Ag(C6H4N2)2(NO3) (C2): theory against experiment

Volume. Calculations give 10.81 Å³/atom with rVV10, 10.66 Å³/atom with r2SCAN+D3(BJ), 11.21 Å³/atom with HSE06+D3, 10.76 Å³/atom with r2SCAN+D3(BJ)-ATM, 10.79 Å³/atom with CHGNet 0.3.0+D3(BJ) (machine-learned potential), 11.05 Å³/atom with HSE06+D3(BJ), 10.79 Å³/atom with PET-OMat-S+D3(BJ) (machine-learned potential) and 10.51 Å³/atom with r2SCAN+rVV10. Experiment gives 11.46 Å³/atom (293 K, diffraction).